Simulation summary

Ba₃MgTaNbO₉ (P3m1, trigonal) by DFT-r2SCAN → incompressibility 144 GPa
Cu₂BeSiTe₄(101) (I4̄2m, tetragonal) by DFT-r2SCAN → surface energy 0.39 J/m²
Zr₂GaC MAX phase, point defect Clᵢ by DFT-r2SCAN (remark: with one Ga atom pushed out of its site) → excess volume of the cell with one added Cl atom over the pristine cell 3.3 Å^3
Mn₃Pt₇(510) (C2/m, monoclinic) by RPBE → ΔE_H (RPBE) -0.367 eV, CO adsorption energy (RPBE) -1.39 eV, RPBE adsorption energy of H relative to that of CO 1.02 eV
As₄S₄ (C2/c, monoclinic) by DFT-r2SCAN → volume per atom 27.4 A^3/atom [experimental value: volume 25.38 Å³/atom (diffraction)]
NdPt₃Ga₂ (P6/mmm, hexagonal) by DFT-r2SCAN (remark: 4f levels left out) → theoretical band-gap energy 0.00 eV
Mg₅CdS₆ (C2/m, monoclinic) by evGW0 from r²SCAN → minimum vertical QP gap in eigenvalue-only self-consistent GW with fixed W (evGW0) 3.91 eV
GaAl₂N₃(310) (Cmc2₁, orthorhombic) by DFT-r2SCAN → surface energy 2.22 J/m²
LaPdSb2 (P4/nmm), compare: mixture by DFT (LDA) → theoretical LDA band gap 0.00 eV
ScPtZn2 (Pmmn), (021) surface by DFT-r2SCAN → E_vac − E_F 4.15 eV
Os2TaAl (Fm-3m) by DFT-r2SCAN → formation energy per atom -0.65 eV atom⁻¹
Mg₂Al₂O₅ (Ima2, orthorhombic) by DFT-HSE06 → theoretical direct gap E_g^dir 5.03 eV
Pd₈SbAs₂ (C2/m, monoclinic) by DFT-r2SCAN → volumetric mass density 10.68 g/cm3, ΔE vs. competing phases 11 meV atom⁻¹, cohesive energy 4.13 eV atom⁻¹, DOS at E_F 0.33 per eV per atom
HfTi4N4 (C2/m), (201) surface by DFT-r2SCAN → E_vac − E_F 3.05 eV
Nb4GaB (P4/mcc) by DFT-PBEsol → volume per atom 15.1 A^3/atom
BaMg₂Zn₃ (Cmcm, orthorhombic) by DFT-r2SCAN → formation energy per atom -0.18 eV atom⁻¹
ordered Hg₀.₂₅Zn₀.₇₅Te(010) (Pmn2₁, orthorhombic) by r²SCAN+rVV10 → surface energy 0.33 J/m²
PaCo₃ (Pm3̄m, cubic) by DFT-r2SCAN → volumetric mass density 12.50 g/cm3, ΔE vs. competing phases 34 meV atom⁻¹, cohesive energy 5.28 eV atom⁻¹, DOS at E_F 0.55 per eV per atom
Hf₈N₅(001) (P4̄m2, tetragonal) by RPBE → ΔE_H (RPBE) -0.438 eV
YCo3Ni2 (P6/mmm), (10-10) surface by DFT-r2SCAN → adsorption energy of H₂O calculated with the r²SCAN functional -0.86 eV, adsorption energy of NH₃ calculated with the r²SCAN functional -0.91 eV, adsorption energy of H₂O relative to that of NH₃ at the r²SCAN level 0.058 eV
Ag₃AsSe₄ (P4̄3m, cubic) by DFT-r2SCAN → shear modulus μ 10 GPa, E 29 GPa
In₂₄GeSi₂₃O₇₂ (P312, trigonal) by DFT-r2SCAN → volume per atom 13.4 A^3/atom
wurtzite-stannite Cu₂MgSiSe₄ by HSE06 with spin-orbit coupling where it matters, at 300 K → HSE06 hole DOS mass 0.81 m_0
Pb8MnZr7O24 (Pm-3m) by r²SCANh → theoretical band-gap energy 2.94 eV
HfTeSe (P3m1) by r²SCAN+D4 → incompressibility 27 GPa
Ag₂MgSiSe₄ (Pmn2₁, orthorhombic) by r²SCAN+rVV10 → incompressibility 51 GPa
isoferroplatinum (FePt₃), neutral point defect v(Fe) by DFT-r2SCAN → net magnetic moment of the vacancy supercell relative to the pristine supercell 4.97 μB
Tb2MgPd2 (P4/mbm) by DFT-r2SCAN → volumetric mass density 8.31 g/cm3, ΔE vs. competing phases -1 meV atom⁻¹, DOS at E_F 0.69 per eV per atom
WAlB MAB phase(150) by DFT-r2SCAN → E_vac − E_F 4.56 eV
Zr₅Se₂S₄(101̄) (C2/m, monoclinic) by DFT-r2SCAN → surface energy 0.45 J/m²
ordered Hg₀.₇₅Cd₀.₂₅Se (Pmn2₁, orthorhombic) by HSE06+D3 → formation energy per atom -0.37 eV atom⁻¹
SnV₂O₆ (P4₂/mnm, tetragonal) by r²SCAN+rVV10 → shear modulus μ 119 GPa, E 308 GPa